DFT results

## wurtzite indium monoarsenide (P63mc, hexagonal), (11-20) face, 12.9 Å film
GGA-PBE results
VBM depth below vacuum: 4.9 eV
experiment: InAs (F-43m): ionisation energy = 5.3 eV (photoemission threshold)

## BiSbSe3, two-dimensional (2D) nanosheet
HSE results
VBM depth below vacuum: 6.0 eV

## Al8Te4SeS3, two-dimensional (2D) nanosheet
optB86b-vdW results
remark: doubtful
VBM depth below vacuum: 5.2 eV

## disilicon dinitride oxide (Si2N2O), (010) slab, about 8 Å thick
r2SCAN+D3(BJ) results
VBM depth below vacuum: 6.8 eV

## ordered Al0.25In0.75Se, Sn-for-In substitution (Sn(In)) (site 2 of 3) in a sheet, 1 in 9
GGA-PBEsol results
VBM depth below vacuum: 4.6 eV

## ZnSnSb2, (110) film, about 9 Å thick, with As for the outermost Sb
GGA-PBEsol results
VBM depth below vacuum: 4.8 eV

## zinc monoxide (ZnO), (10-10) face, 11.4 Å film
r²SCAN results
VBM depth below vacuum: 6.0 eV
experiment: ionisation energy = 7.82 eV ((10-10) face)

## lithium nitride hydride (Li4NH) (I41/a, tetragonal), (001) face, 12.3 Å film
PBE+D4 results
VBM depth below vacuum: 2.4 eV

## InGaAlAs3 (P3m1, trigonal), (11-20) face, 8.2 Å film
r²SCAN results
VBM depth below vacuum: 5.4 eV

## MoSeTe (R3m, rhombohedral), two-dimensional (2D) nanosheet, 1 layer
PBE+D3(BJ) results
remark: doubtful
VBM depth below vacuum: 4.7 eV

## tin(IV) oxide (SnO2) (P3121, trigonal), (0001) face, 10.4 Å film
GGA-PBEsol results
VBM depth below vacuum: 7.3 eV
experiment: SnO2 (P42/mnm): ionisation energy = 7.9 eV

## Ga3AlP3As (R3m, rhombohedral), (11-20) face, 3.9 Å film
GGA-PBEsol results
VBM depth below vacuum: 5.6 eV

## AlGa3As4 (Cm), (010) surface, 4.0 Å film
DFT-LDA results
VBM depth below vacuum: 5.8 eV

## Hg3SeTe2 (P3m1), (11-20) surface, 6.8 Å film
DFT-LDA results
VBM depth below vacuum: 5.2 eV

## MgZn2O3 (Imm2, orthorhombic), (010) face, 14.7 Å film
HSE results
VBM depth below vacuum: 7.1 eV

## baddeleyite-type hafnium dioxide, (001) face, 5.3 Å film
GGA-PBEsol results
VBM depth below vacuum: 7.1 eV

## GeSSe (P3m1, trigonal), two-dimensional (2D) nanosheet, 3 layers
LAK results
remark: doubtful
VBM depth below vacuum: 5.8 eV

## CdHg2Te3 (Imm2, orthorhombic), (010) face, 13.8 Å film
AM05 results
VBM depth below vacuum: 4.9 eV

## zinc-blende magnesium monoxide, (110) face, 6.5 Å film
HSE06+D3(BJ) results
VBM depth below vacuum: 6.7 eV
experiment: MgO (Fm-3m): ionisation energy = 6.7 eV (MIES)

## PbSnI4 (P2/m, monoclinic), two-dimensional (2D) nanosheet, 3 layers
HSE06@PBE results
remark: doubtful: the step to a band edge, which was taken from another method's bands, may not hold here
VBM depth below vacuum: 6.2 eV

## wurtzite carborundum, (10-10) face, 13.3 Å film, hydrogen-capped
WC results
VBM depth below vacuum: 4.9 eV

## MnBi2Te4 (R-3m), sheet, 1 layer
rev-vdW-DF2 results
VBM depth below vacuum: 4.9 eV

## ottemannite ditin trisulfide (Pnma, orthorhombic), (010) face, 3.8 Å film
GGA-PBEsol results
VBM depth below vacuum: 5.9 eV
experiment: Sn2S3 (Pnma): ionisation energy = 4.66 eV (single crystal, XPS valence band edge and secondary electron cutoff)

## ordered GaP0.8As0.2 (Imm2, orthorhombic), (100) face, 5.9 Å film
PW91 results
VBM depth below vacuum: 5.4 eV

## HgGeBr5Cl, two-dimensional (2D) nanosheet
HSE06@PBE results
remark: doubtful
VBM depth below vacuum: 7.6 eV

## Al2GeSiO7 (Cm, monoclinic), (010) face, 11.8 Å film
HSE06@PBE results
VBM depth below vacuum: 8.5 eV

## antifluorite disodium sulfide, (111) face, 3.8 Å film
HSE03 results
VBM depth below vacuum: 4.5 eV

## AsPTe3, two-dimensional (2D) nanosheet
revPBE+D3(BJ) results
VBM depth below vacuum: 4.4 eV

## KTiS2 (R-3m, rhombohedral), (11-20) face, 3.7 Å film
GGA-PBEsol results
VBM depth below vacuum: 3.4 eV

## rock-salt sodium hydride, (001) face, 12.0 Å film
HSE06@PBE results
VBM depth below vacuum: 4.9 eV

## lead sulphide (PbS), two-dimensional (2D) nanosheet
r²SCAN results
VBM depth below vacuum: 4.6 eV

## Mo4TeSeS6, sheet
HSE06@PBE results
remark: doubtful
VBM depth below vacuum: 5.5 eV